InAg<sub>3</sub> (#187) / rSCAN / volume per atom: 18.8 Å³ per atom [lab value: InAg3 (Pm-3m): volume 17.79 Å³/atom (diffraction)]
BiNiY (#194) / PET-OMat-S (machine-learned potential) / volume per atom: 22.4 Å³ per atom
Hf<sub>3</sub>Se<sub>2</sub> (#139), +1.5% uniaxial strain parallel to [110] / HSE06+D3(BJ) / volume per atom: 19.9 Å³ per atom
BaLiAs (#187) / PET-MAD-S 1.6 (machine-learned potential) / volume per atom: 27.3 Å³ per atom
Pt<sub>3</sub>Mo (#59) / r2SCAN / volume per atom: 15.2 Å³ per atom
ZnHgCdTe<sub>3</sub> (#8) / Stillinger-Weber (force field) / volume per atom: 31.9 Å³ per atom
CoTi<sub>2</sub>S<sub>3</sub> (#182) / PET-OMat-S (machine-learned potential) (remark: not the ground state) / volume per atom: 14.8 Å³ per atom
Zn<sub>4</sub>CoMn (#123), -3% uniaxial strain parallel to [100] / r2SCAN (remark: doubtful) / volume per atom: 13.5 Å³ per atom